{"formula": "AgSbV2O6", "sg": "R3", "xc": "DFT (PBE)", "remark": "doubtful: the result may have an error that comes from the set-up or the analysis", "mean radius of the first coordination shell around the vanadium site [Å]": 1.910}
{"formula": "rock-salt ZrC", "sg": "Fm-3m", "xc": "AM05", "average volume per atom [Å3/atom]": 13, "measured": "volume 12.98 Å³/atom (298 K, diffraction)"}
{"formula": "Hf3ZrO8", "sg": "Amm2", "case": "+2% uniaxial strain along [001], other dimensions held", "xc": "r2SCAN meta-GGA", "theoretical minimum vertical band gap [eV]": 5.079}
{"formula": "ScGaAl2N4", "sg": "Pm", "case": "+1.5% biaxial strain in the (010) plane", "xc": "DFT (PBEsol)", "a [Å]": 5.216, "lattice parameter b [Å]": 3.186, "lattice parameter c [Å]": 5.683, "mass density [g/cm^3]": 3.950, "mean nearest-neighbour (NN) spacing [Å]": 1.931, "shortest Al–neighbor distance in the first coordination shell [Å]": 1.894}
{"formula": "ZrNb2N3", "sg": "Immm", "xc": "DFT (PBE)", "mass density [g/cm^3]": 7.851, "mean nearest-neighbour (NN) spacing [Å]": 2.211, "a [Å]": 3.144, "lattice parameter b [Å]": 4.470, "lattice parameter c [Å]": 9.606, "average nearest-neighbor distance at the 6-coordinate Zr site [Å]": 2.228}
{"formula": "TiV3O8", "sg": "Cm", "case": "-3.6% biaxial strain in the (001) plane, other dimensions held", "xc": "r2SCAN meta-GGA", "electronic DOS in a window of about ±0.4 eV centered on the Fermi energy [states/eV per atom]": 0.245, "spin polarization near the Fermi level [%]": 99.59, "largest on-site spin moment [μB]": 1.181, "elastic strain energy [meV/atom]": 49.51, "mean biaxial stress (tension positive) [GPa]": -20.17}
{"formula": "Cs4HfGeCl12", "sg": "R-3m", "xc": "DFT (PBEsol)", "Hill shear modulus [GPa]": 6.00, "E_VRH [GPa]": 15.27, "C11 [GPa]": 19.93, "C12 [GPa]": 7.23, "C13 [GPa]": 6.40}
{"formula": "InCu7O4", "sg": "C2/m", "xc": "DFT (PBEsol)", "remark": "doubtful: the gap is so narrow that the bands may be inverted", "harmonic average of the effective mass of holes over crystal directions [m0]": 1.388}
{"formula": "Mn2OS", "sg": "P2_1/m", "xc": "mBJ", "theoretical band-gap energy [eV]": 1.2}
{"formula": "GeSSe", "sg": "P3m1", "xc": "PBE+D3(BJ)", "C44 [GPa]": 12.49}
{"formula": "HfTaC2", "sg": "P4/mmm", "xc": "revPBE", "heat of formation [eV per atom]": -0.9}
{"formula": "rock-salt LiCl", "sg": "Fm-3m", "xc": "r2SCAN+D3(BJ)", "average volume per atom [Å3/atom]": 16, "measured": "volume 17.00 Å³/atom (diffraction)"}